We ran HSE06 on orthorhombic O$_{6}$Sb$_{2}$Se [Ccce] and found that its calculated lowest direct bandgap is 2.745 eV and its median energy of optical excitations is 7.462 eV.

We ran MN15-L on cubic AtBaLiO$_{6}$Sr [F-43m] and found that its calculated lowest direct bandgap is 1.786 eV.

When BaLaAlO4 [I4mm] is calculated with r2SCAN, the calculated lowest direct bandgap is 3.265 eV.

We ran HSEsol on monoclinic C$_{6}$H$_{16}$ClIN$_{2}$Zn [C2/c] (pressurized to 2 GPa) and found that its calculated lowest direct bandgap is 5.926 eV.

We ran HSE06 on Cu2SnS2Te [Imm2] and found that its calculated lowest direct bandgap is 1.048 eV.

When delafossite AgInO2 [R-3m] is calculated with HSE06, the calculated lowest direct bandgap is 2.539 eV. Experiment gives it a smallest direct gap of 3.0 eV (3-layer polytype, powder, diffuse reflectance).

We ran LDA on Zr3Pd4As4 [I-42m] and found that its calculated lowest direct bandgap is 0.886 eV.

We ran PBEsol on monoclinic O$_{6}$Sb$_{2}$Zn [C2/m] (pressurized to 5 GPa) and found that its calculated lowest direct bandgap is 0.914 eV. Experiment gives O6Sb2Zn (P42/mnm) at ambient pressure a band gap of 3.35 eV (powder, UV-vis diffuse reflectance).

When α-CF4 [C2/c] is calculated with GW (G0W0 from r2SCAN), the calculated lowest direct bandgap is 14.68 eV.

When Hf2PtS2Se4 [Cm] is calculated with HSE06+D3(BJ), the calculated lowest direct bandgap is 1.657 eV.

We ran HSE06+D3 on monoclinic C$_{3}$H$_{2}$F$_{6}$O$_{4}$S$_{2}$ [P2$_{1}$] (pressurized to 1 GPa) and found that its calculated lowest direct bandgap is 7.218 eV.

When monoclinic Cu$_{2}$FrLiNa$_{2}$P$_{2}$ [C2/m] (pressurized to 4 GPa) is calculated with HSE06, the calculated lowest direct bandgap is 1.005 eV and the median energy of optical excitations is 3.854 eV.

We ran DD-r2SCANH on monoclinic KO$_{8}$P$_{3}$ [C2/m] and found that its calculated lowest direct bandgap is 9.575 eV and its median energy of optical excitations is 18.52 eV.

We ran r2SCAN on rhombohedral mercury cadmium tin sulfide (Hg$_{2}$CdSn$_{2}$S$_{5}$) [R3m] (at the lattice parameters of Pb$_{2}$CdSn$_{2}$S$_{5}$) (remark: doubtful: the gap is so narrow that the bands may be crossed or inverted) and found that its calculated lowest direct bandgap is 0.455 eV.

We ran HSE06 on orthorhombic RhSSb [Pmn2$_{1}$] (+1.5% axial strain in the [100] direction) and found that its calculated lowest direct bandgap is 1.599 eV.

When tetragonal GeHfO$_{4}$ [I4$_{1}$/amd] is calculated with HSE06, the calculated lowest direct bandgap is 6.293 eV.

When rhombohedral tin bismuth niobium oxide (Sn$_{2}$BiNbO$_{6}$) [R3] (+4.5% strain along the [11-20] axis, no transverse cell relaxation) is calculated with GW (G0W0 from r2SCAN), the calculated lowest direct bandgap is 3.827 eV.

We ran HSE06+D3(BJ) on triclinic Cl$_{7}$InSe [P1] and found that its calculated lowest direct bandgap is 4.104 eV.

We ran r2SCAN-L on monoclinic Mg$_{6}$SeTe$_{5}$ [C2/m] (+3.6% shear, axes [001] and [010]) and found that its calculated lowest direct bandgap is 0.956 eV.

We ran HISS+SOC on NaNbSe2 [P-6m2] (on the lattice of NaNbS2) and found that its calculated lowest direct bandgap is 1.889 eV.

We ran HSEsol on trigonal ordered Cd$_{0.125}$Mg$_{0.875}$S$_{0.75}$Se$_{0.25}$ [P3m1] and found that its calculated lowest direct bandgap is 3.281 eV.

When trigonal scandium zinc oxide (Sc$_{2}$Zn$_{2}$O$_{5}$) [P-3m1] is calculated with RS-DDH, the calculated lowest direct bandgap is 4.568 eV.

We ran B1WC on cubic mercury telluride (HgTe) [F-43m] (remark: doubtful: the k-mesh, or the interpolation on it, may be too coarse) and found that its calculated lowest direct bandgap is 0.324 eV. Experiment gives it a band gap of 0 eV (a semimetal, at an unstated temperature).

We ran HSE03 on orthorhombic lutetium gallium oxide (LuGaO$_{3}$) [Imma] (at the lattice parameters of LaGaO$_{3}$) and found that its calculated lowest direct bandgap is 4.036 eV.

When NaCdI3 [R-3] (+1% biaxial strain in the (0001) plane) is calculated with LDA, the calculated lowest direct bandgap is 2.101 eV.

We ran PBEsol on Ca4Bi4O8IBr3 [Cm] and found that its calculated lowest direct bandgap is 3.249 eV.

We ran HSE06 on tetragonal lithium silver tantalum selenide (LiAg$_{2}$TaSe$_{4}$) [P-42m] and found that its calculated lowest direct bandgap is 2.545 eV and its harmonic mean of the directional hole effective masses is 0.699 m₀.

When monoclinic F$_{8}$IO$_{2}$Sb [P2$_{1}$/c] (pressurized to 6 GPa) is calculated with PBEsol+D3(BJ), the calculated lowest direct bandgap is 2.570 eV.

When rhombohedral ordered Mg$_{0.5}$Zn$_{0.5}$Se [R3m] is calculated with HSE06, the calculated lowest direct bandgap is 2.686 eV and the harmonic mean of the directional hole effective masses is 0.420 m₀.

We ran HSE06 on orthorhombic rubidium aluminum sulfide (RbAlS$_{2}$) [Ama2] and found that its calculated lowest direct bandgap is 4.299 eV, its median energy of optical excitations is 8.489 eV and its relative total energy (Immm phase taken as zero) is -4.90 meV atom⁻¹.

We ran HSE12 on monoclinic C$_{2}$Lu$_{2}$N$_{4}$O [C2/c] (-0.5% equibiaxial strain in (001)) and found that its calculated lowest direct bandgap is 5.549 eV.

When orthorhombic copper cadmium tin sulfide (Cu$_{2}$CdSnS$_{4}$) [Pmm2] is calculated with MVS, the calculated lowest direct bandgap is 0.178 eV. In the lab, Cu2CdSnS4 (I-42m) shows a band gap of 1.41 eV.